Calculated properties

Within PET-OMAD-S+D3(BJ) (machine-learned potential), MgGa2S2Te2 (C2) is found to have a bulk modulus B of 39 GPa.
Within r2SCAN+D3(BJ), LaY2F3At6 (Cm) is found to have a m_h* (harmonic average over directions) of 0.500 m_e, a largest normal-mode wavenumber at the simulation cell's Brillouin-zone center of 272.8 cm⁻¹ and a mixing energy relative to LaFAt2 and YFAt2 in the R3m structure of 5.059 meV per atom.
Within HSEsol+SOC, Ta3W (Pm-3n, cubic) is found to have an average volume per atom of 17 Å³ per atom.
Within DFT-LDA, hexagonal-diamond Ge ([0001]–[11-20] shear strain: +1.5%) (remark: without LO-TO splitting) is found to have a highest optical phonon frequency at Γ of 291 cm⁻¹. Experiment gives unstrained Ge (4-layer polytype, P63/mmc) a highest zone-centre phonon of 299 cm⁻¹ (powder, Raman).
BaP2 (I4_1/amd, tetragonal) was studied in GGA-PBEsol (remark: doubtful), where its DOS within ~0.2 eV of E_F equals 0.323 states/eV per atom.
Within SG4, InB3P2Sb2 (C2) is found to have an enthalpy of formation of 0.2 eV atom⁻¹.
Se2Sn (I-42d, tetragonal) (uniaxial strain ε = -1.5% along [110]) was studied in PET-OMat-S (machine-learned potential), where its average volume per atom equals 34 Å³ per atom. When unstrained Se2Sn (P-3m1) is measured, the volume is 25.73 Å³/atom (diffraction).
Within r2SCAN+D3(BJ)-ATM, CsLaS2O8 (P-3m1) (remark: without LO-TO splitting) is found to have a highest optical phonon frequency at Γ of 1284 cm⁻¹.
BaLa2O2 (I4/mmm) (on the lattice of BaY2O2) was studied in MACE-MPA-0 (machine-learned potential) (remark: without LO-TO splitting), where its highest optical phonon frequency at Γ equals 390 cm⁻¹.
CdInO4Sc (Imma, orthorhombic) was studied in GGA-PBEsol (remark: doubtful), where its m_h* (harmonic average over directions) equals 2.543 m_e.
AsCdRb (P4/nmm, tetragonal) was studied in vdW-DF3-opt2 (remark: doubtful: it includes the strain energy of another functional's geometry), where its enthalpy of formation equals -0.4 eV atom⁻¹.
AlSb was studied in PBEsol+SOC, where its average volume per atom equals 29 Å³ per atom. As measured, AlSb (F-43m) has a volume of 28.86 Å³/atom (diffraction).
GeZr2 (I4/mcm, tetragonal) was studied in PET-OMat-S (machine-learned potential), where its average volume per atom equals 20 Å³ per atom.
CoMo4P (I422, tetragonal) was studied in PBEsol+DMFT, where its largest paramagnetic-state d-shell local moment at long times equals 0.173 μB, its largest unscreened (instantaneous) d-shell local moment equals 1.772 μB and its quasiparticle mass renormalisation equals 1.196.
Within rVV10, PtSSnTe3 (P3m1, trigonal) (+1% strain along [11-20], no Poisson relaxation) (remark: without LO-TO splitting) is found to have a highest optical phonon frequency at Γ of 206 cm⁻¹.
PtRhZr (P6_3/mmc, hexagonal) was studied in OFR2, where its DOS within ~0.2 eV of E_F equals 0.596 states/eV per atom.